C3H7ClFN (P21/c): calculated and measured properties

Volume. Calculations give 8.83 Å³/atom with r2SCAN+rVV10. Measurements give 9.50 Å³/atom (93 K, diffraction).